Computed values

Crystal, Space group, Case, Method, Remark, Result, experimental value
Sr3BiBr3, Pm-3m, -, PET-OMAD-S+D3(BJ) (machine-learned potential), without LO-TO splitting, highest Γ-point phonon frequency 166 cm⁻¹, -
intermetallic Ca2PdZn2, No. 71, -, vdW-DF-cx, -, formation energy from the elements -0.5 eV per atom, -
Os2AlInO8, P-1, -, DFT (PBEsol), -, density 8.380 g/cm3; mean nearest-neighbour distance 1.921 Å; lattice parameter along the a axis 4.580 Å; unit cell dimension b 5.491 Å; cell length c 5.507 Å; average distance from Al to its 6 nearest neighbors 1.930 Å, -
strontium calcium fluoride (SrCaF4), No. 141, -, hybrid DFT (HSE06), -, minimum optical phonon frequency ω_min at the Γ point (imaginary modes negative) 99.24 cm⁻¹, -
barium calcium platinum nitride (BaCaPt2N2), No. 115, -, DFT (r2SCAN), -, formation energy from the elements -0.8 eV per atom, -
Ta3Ti3C4N2, No. 99, -, SG4, -, formation energy from the elements -1.1 eV per atom, -
intermetallic Ti4CuAg, No. 123, -, DFT (r2SCAN), without LO-TO splitting, highest Γ-point phonon frequency 299 cm⁻¹, -
iridium palladium silicide (Ir2PdSi2), No. 127, -, DFT (r2SCAN), -, phonon-induced electrical resistivity parallel to the basal plane at 300 K 25.96 μΩ-cm; phonon-limited resistivity along the c axis at 300 K 15.68 μΩ-cm; electron-phonon coupling strength λ 0.449; electron mean free path at 300 K 7.658 nm, -
In3SbAs2, No. 119, -, MS0, -, calculated VBM–CBM gap 0.0 eV, -
titanium zinc germanide (Ti3Zn2Ge), No. 123, -, DFT (r2SCAN), -, formation energy from the elements -0.3 eV per atom, -
indium tin fluoride (In2SnF4), No. 139, -, r²SCAN+rVV10, -, conduction-band effective mass 0.27 m0, -
sodium barium titanium oxide (NaBaTi2O6), No. 123, -, SevenNet-0 (machine-learned potential), -, atomic volume 12 Å3/atom, -
intermetallic PdAuSn4, No. 123, -, DFT (r2SCAN), -, electrical resistivity at 300 K 17 μΩ-cm, -
Ti, P6/mmm, -2.4% uniaxial strain along [1-100], PET-MAD-S 1.6 (machine-learned potential), -, atomic volume 17 Å3/atom, unstrained Ti (P63/mmc): volume = 17.66 Å³/atom (diffraction)
KClF2, No. 12, -, DFT (r2SCAN), -, conduction-band effective mass 1.60 m0, -
CV2, P-3m1, -2.4% uniaxial strain along [11-20], GFN1-xTB (tight binding), -, atomic volume 11 Å3/atom, unstrained CV2 (Pbcn): volume = 10.99 Å³/atom (diffraction)
TaCo2P2, P-3m1, on the lattice of ZrCo2P2, PBEsol+DMFT, -, calculated VBM–CBM gap 0.0 eV, -
titanium zirconium bismuth antimonide (Ti4Zr4Bi3Sb), No. 38, -, SOGGA, -, formation energy from the elements -0.3 eV per atom, -
2H-WSe2, P63/mmc, +0.75% biaxial strain in the (0001) plane, GFN1-xTB (tight binding), -, minimum optical phonon frequency ω_min at the Γ point (imaginary modes negative) 22.99 cm⁻¹, -
ε-InSe, P-6m2, "+1.5% uniaxial strain along [11-20], other dimensions held", HSE06+D3, without LO-TO splitting, highest Γ-point phonon frequency 226 cm⁻¹, unstrained InSe (P-6m2): highest zone-centre phonon = 226 cm⁻¹ (Raman scattering)
V2RhC, R-3m, -, r²SCAN+SOC, -, atomic volume 11 Å3/atom, -
Bi4P2S3, No. 164, -, PET-MAD-S 1.6+D3(BJ) (machine-learned potential), without LO-TO splitting, highest Γ-point phonon frequency 269 cm⁻¹, -
intermetallic Y3LuGa4, No. 8, -, hybrid DFT (HSE06), -, calculated VBM–CBM gap 0.0 eV, -
wurtzite AlP, No. 186, under biaxial strain of +1% in the (0001) plane, GFN1-xTB (tight binding), -, total energy per atom referenced to zero strain 2.032 meV per atom; average in-plane stress (tensile positive) 1.448 GPa, -